[LDA] Ta2LiNaO6 (R3, No. 146): enthalpy of formation = -3.01 eV per atom
[SevenNet-l3i5 (machine-learned potential)] cadmium orthostannate (Cd2SnO4) (Fd-3m, No. 227): enthalpy of formation = -1.22 eV per atom
[LDA] Ga2InAu2 (P63/mmc, No. 194) (remark: doubtful: it includes the strain energy of another functional's geometry): enthalpy of formation = -0.21 eV per atom
[PBE] Al3GaB2P6 (Pm): enthalpy of formation = -0.32 eV per atom
[r²SCAN] Ru2CuAl6 (C2/m): enthalpy of formation = -0.53 eV per atom
[PBEsol] CuAg5GaSn (Amm2): enthalpy of formation = 0.00 eV per atom
[PBE] AlGa2N3 (Imm2, No. 44) (remark: doubtful: it includes the strain energy of another functional's geometry): enthalpy of formation = -0.76 eV per atom
[TPSS] Pb2Au4AsP2Sb (Cm, No. 8) (remark: doubtful: it includes the strain energy of another functional's geometry): enthalpy of formation = 0.08 eV per atom
[PET-OMAD-S (machine-learned potential)] Ga3Al2As2P3 (Cm): enthalpy of formation = -0.41 eV per atom
[PET-OMAD-S (machine-learned potential)] V2AlC MAX phase (P63/mmc): enthalpy of formation = -0.58 eV per atom [experiment: formation enthalpy = -188 kJ/mol (give or take 0.037, at 298 K, from a reaction's equilibrium temperature)]
[r²SCAN] NiSiAs (F-43m, No. 216) (remark: doubtful: it includes the strain energy of another functional's geometry): enthalpy of formation = -0.06 eV per atom
[LDA] MgSnO2 (P21/m, No. 11) (remark: doubtful: it includes the strain energy of another functional's geometry): enthalpy of formation = -2.07 eV per atom
[MACE-MPA-0 (machine-learned potential)] NaSn2As2 (R-3m): enthalpy of formation = -0.26 eV per atom
[PBEsol] In4La3Ge (I4/mcm, No. 140): enthalpy of formation = -0.64 eV per atom
[PBE] Ga2Co5FeTi4 (Amm2, No. 38): enthalpy of formation = -0.38 eV per atom
[WC] PbTiK8O8 (P1, No. 1) (remark: doubtful: it includes the strain energy of another functional's geometry): enthalpy of formation = -1.69 eV per atom
[r²SCAN] AlNb2TaCN3 (Pmm2, No. 25): enthalpy of formation = -0.95 eV per atom
[vdW-DF2] M'-YTaO4 (P2/c) (remark: doubtful: it includes the strain energy of another functional's geometry): enthalpy of formation = -3.63 eV per atom [experiment: formation enthalpy = -2067 kJ/mol (M' monoclinic, powder, 298 K, oxide melt solution calorimetry with literature oxide enthalpies)]
[PBEsol] Mg2CrMoO8 (Amm2): enthalpy of formation = -2.29 eV per atom
[MACE-MPA-0 (machine-learned potential)] HfCd2SiO6 (Cm, No. 8): enthalpy of formation = -2.24 eV per atom
[PBEsol] defect stannite zinc indium selenide: enthalpy of formation = -0.56 eV per atom
[LDA] AlGa3PAs3 (R3m, No. 160) (remark: doubtful: it includes the strain energy of another functional's geometry): enthalpy of formation = -0.39 eV per atom
[PBEsol] K2NaAlP2 (Ibam) (remark: doubtful: it includes the strain energy of another functional's geometry): enthalpy of formation = -0.55 eV per atom
[LDA] AgAu (P63/mmc): enthalpy of formation = -0.04 eV per atom [experiment: Ag0.5Au0.5 (alloy, Fm-3m): formation enthalpy = -0.95 kcal/mol, or -0.0412 eV/atom (solid solution)]
[PBEsol] sodium thiochromite (NaCrS2) (P-3m1, No. 164): enthalpy of formation = -0.96 eV per atom
[PET-OMat-S (machine-learned potential)] L10 InMg (remark: doubtful: it relaxed to a cell whose proportions differ from the given one's by over 8%): enthalpy of formation = -0.10 eV per atom
[revPBE+D3(BJ)] AgTeSe2 (I4/mmm, No. 139): enthalpy of formation = -0.03 eV per atom
[PBE+D3(BJ)] tetragonal bismuthyl chloride: enthalpy of formation = -1.40 eV per atom [experiment: formation enthalpy = -366.9 kJ/mol (tetragonal, 298 K)]
[PBEsol] Na4SeO5 (P-1) (remark: doubtful: it includes the strain energy of another functional's geometry): enthalpy of formation = -1.35 eV per atom
[PBEsol] hexagonal Mn3Ga (P63/mmc) (remark: not the ground state; doubtful: it includes the strain energy of another functional's geometry): enthalpy of formation = 0.01 eV per atom
[r²SCAN] V2NbTaTi2N6 (C2, No. 5): enthalpy of formation = -1.43 eV per atom
[r²SCAN] InSc5N6 (C2/m, No. 12): enthalpy of formation = -1.82 eV per atom